orthorhombic Cr4ZnSiB4 (Cmmm, no. 65)
functional: r2SCAN
rigidity modulus: 154 GPa
Young's modulus: 385 GPa

Cs3RbSn4 (R3m)
functional: r2SCAN
enthalpy of formation: -0.24 eV atom⁻¹

Li3MgOsO5 (C2/c)
functional: r2SCAN
net magnetic moment μ: 0.30 Bohr magnetons per atom

trigonal oxygen (P3_121, no. 152)
functional: r2SCAN+D4
mean atomic volume: 12.6 Å³/atom

rhombohedral Ag3AsSe3 (R3c, no. 161)
functional: r2SCAN
mass density: 6.29 g/cm^3
ΔE vs. competing phases: 11 meV per atom
energy of cohesion: 2.86 eV atom⁻¹

rhombohedral cesium germanium chloride (R3m, no. 160)
functional: r2SCAN
mass density: 3.20 g/cm^3
ΔE vs. competing phases: -41 meV per atom
energy of cohesion: 3.23 eV atom⁻¹
expt.: CsGeCl3 (hexagonal): density 3.15 g/cm³ (298 K)

K2MoO2S2 (C2/m)
functional: PBE
enthalpy of formation: -1.55 eV atom⁻¹

rhombohedral CuSn2P2 (R-3m, no. 166)
functional: PBE
mean atomic volume: 20.4 Å³/atom

hexagonal ScPt2Sn (P6_3/mmc, no. 194)
functional: r2SCAN
K0: 159 GPa

orthorhombic CsAgPO4 (Cmme, no. 67)
functional: r2SCAN
mean atomic volume: 17.5 Å³/atom

hexagonal Ir2InBi2 (P6_3/mmc, no. 194)
functional: r2SCAN
rigidity modulus: 32 GPa
Young's modulus: 89 GPa

CrMoO4 (Cm)
functional: r2SCAN+U
largest local moment: 2.43 Bohr magnetons
magnetic polarization J: 0.73 T
magnetic energy difference ΔE = E_other − EFM (lowest-energy other order): 14 meV per magnetic atom

rhombohedral YBiTe3 (R3m, no. 160)
functional: HSE06
calculated E_gap: 1.29 eV

orthorhombic La4O4Se3 (Amm2, no. 38)
functional: HSE06+D3
calculated minimum direct energy gap: 2.20 eV
mass density: 6.41 g/cm^3
ΔE vs. competing phases: -27 meV per atom
expt.: band gap 1.89 eV (diffuse reflectance), density 6.19 g/cm³ (single crystal, directly measured density)

CaFeF5 (C2/c)
functional: r2SCAN+U
largest local moment: 4.05 Bohr magnetons
magnetic polarization J: 0.00 T
magnetic energy difference ΔE = E_other − EFM (lowest-energy other order): -37 meV per magnetic atom

tetragonal MnThN2 (P4/mmm, no. 123)
functional: r2SCAN
largest local moment: 2.60 Bohr magnetons
magnetic polarization J: 0.00 T
magnitude of the spin polarisation of the Fermi-level density of states: 0.0 %
magnetic energy difference ΔE = E_other − EFM (lowest-energy other order): -148 meV per magnetic atom

tetragonal RbTl4Cl5 (P4/m, no. 83)
functional: r2SCAN+rVV10
net magnetic moment μ: 0.00 Bohr magnetons per atom

K2CoVF6 (Fm-3m)
functional: r2SCAN+U
mean atomic volume: 13.8 Å³/atom

hexagonal Hf2Zr3Sb3 (P6_3/mcm, no. 193)
functional: r2SCAN
enthalpy of formation: -0.67 eV atom⁻¹

tetragonal Lu3O4I (P4/mmm, no. 123)
functional: HSE06
calculated minimum direct energy gap: 2.73 eV
mass density: 8.60 g/cm^3

NbMn6Ir6 (Cmcm)
functional: r2SCAN
calculated E_gap: 0.00 eV

monoclinic K3Cr2VO6 (C2/m, no. 12)
functional: r2SCAN
remark: the magnetic order is undecided
largest local moment: 2.44 Bohr magnetons
magnetic polarization J: 0.32 T
magnetic energy difference ΔE = E_other − EFM (lowest-energy other order): -18 meV per magnetic atom

hexagonal Ta2GeN (P6_3/mmc, no. 194)
functional: r2SCAN
net magnetic moment μ: 0.00 Bohr magnetons per atom

hexagonal Hf9Mo4Ge (P6_3/mmc, no. 194)
functional: r2SCAN
net magnetic moment μ: 0.00 Bohr magnetons per atom

orthorhombic Cs4PbO4 (Cmcm, no. 63)
functional: r2SCAN
mass density: 5.45 g/cm^3
ΔE vs. competing phases: 92 meV per atom
energy of cohesion: 3.15 eV atom⁻¹

Ni2MnO3 (P-3m1)
functional: r2SCAN+U
mass density: 6.29 g/cm^3
ΔE vs. competing phases: 12 meV per atom

hexagonal ThRhGe (P-62m, no. 189)
functional: r2SCAN
mean atomic volume: 20.4 Å³/atom

orthorhombic NbSbO4F2 (I2_12_12_1, no. 24)
functional: r2SCAN
enthalpy of formation: -2.38 eV atom⁻¹

rhombohedral Mn3O(CN2)2 (R3m, no. 160)
functional: r2SCAN
largest local moment: 4.09 Bohr magnetons
magnetic polarization J: 0.00 T
magnetic energy difference ΔE = E_other − EFM (lowest-energy other order): -154 meV per magnetic atom

orthorhombic EuAu (Pnma, no. 62)
functional: r2SCAN
net magnetic moment μ: 3.62 Bohr magnetons per atom

tetragonal BaCa3As2O (I4mm, no. 107)
functional: DD-r2SCANH with spin-orbit coupling
excess of the smallest direct bandgap over the fundamental bandgap at the DD-r2SCANH level: 0.00 eV

cubic Ca2RhAu (Fm-3m, no. 225)
functional: r2SCAN
net magnetic moment μ: 0.00 Bohr magnetons per atom